Simulation summary

hexagonal close-packed Ru, (10-10) surface plane, 7.0 Å film
functional: PW91
electron work function: 4.63 eV
measured: work function 4.6 eV (single crystal, (10-10) face, recommended from several methods)

trigonal PtSeTe (P3m1)
functional: MS2
DOS near EF (about ±0.4 eV): 0.300 states/eV per atom

In3GaO6 (R3), neutral In vacancy (site 1 of 3), 40-atom cell
functional: GGA-PBE
average outward movement of the atoms coordinating the defect site: 0.163 Å
largest displacement of a host atom: 0.215 Å

γ-P₃N₅, (100) surface plane, 5.2 Å film
functional: GGA-PBEsol
E_surf: 1.89 J/m^2

trigonal Ga₂NAs (P3m1), (11-20) surface plane, 5.4 Å film
functional: DFT-LDA
ionization potential: 5.24 eV

PdAs2 (Pa-3), neutral Pd-on-As antisite, 24-atom cell
functional: r²SCAN
DOS near EF (about ±0.4 eV): 0.243 states/eV per atom

tetragonal B₂AsN (P-4m2)
functional: GGA-PBEsol
density: 4.847 g/cc
mean nearest-neighbour (NN) spacing: 1.773 Å
mean separation ⟨d⟩ between arsenic and its 4 closest neighbors: 1.981 Å
mean separation ⟨d⟩ between nitrogen and its 4 closest neighbors: 1.704 Å

TiTaW (Imma), neutral W-on-Ta antisite, 36-atom cell
functional: GGA-PBEsol
average outward movement of the atoms coordinating the defect site: -0.011 Å
largest displacement of a host atom: 0.016 Å

CaAlSi, (11-20) slab, about 10 Å thick (on the ordered crystal's own axes), with Sr for the outermost Ca
functional: GGA-PBE
electron work function: 3.65 eV

rhombohedral TiNbRu₄Al₂ (R-3m), neutral Al vacancy, 32-atom cell
functional: r²SCAN
remark: doubtful
DOS near EF (about ±0.4 eV): 0.632 states/eV per atom

zinc-blende ZnS (F-43m), (110) surface plane, 7.7 Å film
functional: r²SCAN
ionization potential: 6.33 eV
measured: ionisation energy 7.5 eV ((110) face, photoemission)

CaF2-type CoSi₂, (111) surface plane, 18.4 Å film
functional: r²SCAN
DOS near EF (about ±0.2 eV): 0.452 states/eV per atom

Ti4Si3Ge (Fmmm), neutral Ti vacancy (site 2 of 2), 32-atom cell
functional: GGA-PBE
DOS near EF (about ±0.4 eV): 0.686 states/eV per atom

TiGeSi (Fdd2), Zn substituting for Si, 1 in 12
functional: PET-OMAD-S (machine-learned potential)
substitutional energy: 0.89 eV

monoclinic Ga₂AlAs₂Sb (Cm), (010) surface plane, 6.3 Å film
functional: GGA-PBE
ionization potential: 4.97 eV

InAlN2 (I-42d), Ga substituting for Al, 1 in 10
functional: GGA-PBEsol
substitutional energy: 1.80 eV